{"formula": "GaB₂P₃", "sg": "P3m1", "xc": "DFT (PBEsol)", "elastic tensor component C44 [GPa]": 78.41, "Poisson's ratio from the Hill-averaged bulk and shear moduli": 0.217, "empirically estimated Vickers hardness [GPa]": 12.97, "polycrystalline longitudinal sound velocity [km s⁻¹]": 8.120, "aggregate shear-wave velocity V_S [km s⁻¹]": 4.879, "elastic Debye temperature θ_D [K]": 664.5}
{"formula": "SrAlGeH", "sg": "P3m1", "case": "+1% biaxial strain in the (0001) plane", "xc": "GLLB-SC", "calculated bandgap energy [eV]": 1.5}
{"formula": "La₃YN", "sg": "Pm3̄m", "xc": "DFT (PBEsol)", "direction-averaged ω_p [eV]": 4.261, "bulk resistivity × MFP, directional mean [10⁻¹⁶ Ω m²]": 11.87, "Poisson's ratio from the Hill-averaged bulk and shear moduli": 0.263, "polycrystalline longitudinal sound velocity [km s⁻¹]": 3.943, "aggregate shear-wave velocity V_S [km s⁻¹]": 2.236, "elastic Debye temperature θ_D [K]": 246.3}
{"formula": "Ti₂Cd", "sg": "I4/mmm", "experiment": "volume = 18.36 Å³/atom (diffraction)", "xc": "DFT (PBEsol)", "V/N [Å³ per atom]": 18}